Computed values

1. CdMgSe2 (space group P3m1): PBEsol harmonic average of the effective mass of holes over crystal directions 0.412 m_e
2. PdIn3Bi3 (space group I4mm): r2SCAN V/N 26.5 Å³/atom
3. HfZrNbN3 (space group P3m1): HSE06 (remark: doubtful: it includes the strain energy of another functional's geometry) heat of formation -1.56 eV per atom
4. NiZrGeAs (space group P4/nmm): PET-OMat-S (machine-learned potential) V/N 16.3 Å³/atom
5. C4H24Cl2N8NiO8Se4 (space group P-1), on the lattice of C4H24Cl2N8NiO8S4: PBEsol magnetic moment per atom 0.04 μB per atom
6. B3 BeSe, biaxially strained by -3% in the (111) plane: PBEsol harmonic average of the effective mass of holes over crystal directions 0.344 m_e, energy difference ΔE with respect to the unstrained lattice 19.49 meV atom⁻¹, average in-plane stress (tensile positive) -6.380 GPa
7. As2S3 (space group Pnma), same cell size and shape as As2Se3: r2SCAN+D3(BJ) ⟨d_NN⟩ 2.282 Å, S-site bond distance averaged over the first neighbor shell 2.404 Å
8. VMnAl2 (space group P4/mmm): PET-OMat-S (machine-learned potential) incompressibility 140 GPa
9. Ti4FeNi3 (space group P4/mmm): r2SCAN electronic density of states near the Fermi level (within about 0.2 eV) 1.088 states/eV per atom
10. Mg2CdZnS4 (space group P3m1): TPSS electron band mass 0.22 m_e
11. Zr2Nb2AlGa (space group Imma): r2SCAN electronic density of states near the Fermi level (within about 0.4 eV) 0.819 states/eV per atom, energy per atom referenced to the P4/nmm atomic arrangement 2.762 meV atom⁻¹
12. ScNi2Ga (space group Cmcm): PBEsol heat of formation -0.54 eV per atom
13. Co2Pt2Cu3 (space group C2/m), +0.75% biaxial strain in the (001) plane: PBEsol magnetic moment per atom 0.55 μB per atom
14. TiPdGe (space group P-62m), +0.8% uniaxial strain along [0001]: optB88-vdW electronic density of states near the Fermi level (within about 0.2 eV) 0.568 states/eV per atom
15. Sc2Se3 (space group Fddd), biaxially strained by -2% in the (001) plane: HSEsol computed VBM–CBM gap 1.17 eV [measured: unstrained Sc2Se3 (Fddd): band gap 2.13 eV]
16. Ag2HfSe3 (space group C2/m): r2SCAN (remark: doubtful) harmonic average of the effective mass of holes over crystal directions 0.820 m_e
17. Sn7C3 (space group Cm): r2SCAN heat of formation 0.60 eV per atom
18. CdSnAsSb (space group Cc), +2% uniaxial strain along [001]: PBEsol V/N 31.3 Å³/atom
19. Ru2Ir9Co (space group P4/mmm): SCAN+rVV10 magnetic moment per atom 0.17 μB per atom
20. AgCu7 (space group R-3m): r2SCAN lattice parameter a 2.611 Å, cell length c 50.13 Å, mass density 9.302 g/cm³, ⟨d_NN⟩ 2.528 Å
21. Pd20AgAu3 (space group I4/mmm), +1.6% [110] uniaxial strain: PET-OMat-S (machine-learned potential) energy difference ΔE with respect to the unstrained lattice 0.658 meV atom⁻¹, uniaxial stress (+ tensile, − compressive) 0.842 GPa
22. C2H2N6O4 (space group P21/c), at 2 GPa: r2SCAN+D3(BJ) lattice parameter a 8.572 Å, b-axis length 7.549 Å, cell length c 9.575 Å, mass density 2.095 g/cm³, ⟨d_NN⟩ 1.220 Å, shortest center-to-vertex distance in the C coordination polyhedron 1.084 Å [measured: C2H2N6O4 (P21/c): a = 9.213, b = 7.761, c = 10.18 Å (single crystal, 293 K, single-crystal X-ray diffraction, on the paper's own axes)]
23. orthorhombic WP, -0.75% [010] uniaxial strain: r2SCAN V/N 14.5 Å³/atom [measured: unstrained WP (Pnma): volume 14.39 Å³/atom (diffraction)]
24. Pb3Mg2S5 (space group R3m): r2SCAN+rVV10 mass density 5.393 g/cm³, ⟨d_NN⟩ 2.582 Å, lattice parameter a 4.069 Å, cell length c 53.50 Å, average nearest-neighbor distance at the 4-coordinate Mg site 2.478 Å
25. Ag3Pd3InSb (space group Imm2): HSE06 electronic density of states near the Fermi level (within about 0.2 eV) 0.288 states/eV per atom
26. InSc2Al4N7 (space group R3m), biaxially strained by -2% in the (0001) plane: GW (G0W0 from HSE06) computed VBM–CBM gap 2.92 eV
27. Na5HF4 (space group C2/m): PBEsol (remark: doubtful) harmonic average of the effective mass of holes over crystal directions 2.982 m_e
28. Be2Zn3S5 (space group R3m), pressure: 10 GPa: r2SCAN V/N 15.9 Å³/atom
29. In2Al4As3P3 (space group P3m1), +1.5% biaxial strain in the (0001) plane, other dimensions held: r2SCAN computed VBM–CBM gap 1.26 eV
30. Au6InSb (space group Pmm2): PBEsol heat of formation -0.05 eV per atom
31. PtAu4Ag4 (space group I4/mmm): PBEsol electronic density of states near the Fermi level (within about 0.2 eV) 0.286 states/eV per atom
32. FeB-type TiSi (space group Pnma), applied [001]–[100] shear of +3.6%: HSE06 electronic density of states near the Fermi level (within about 0.2 eV) 0.211 states/eV per atom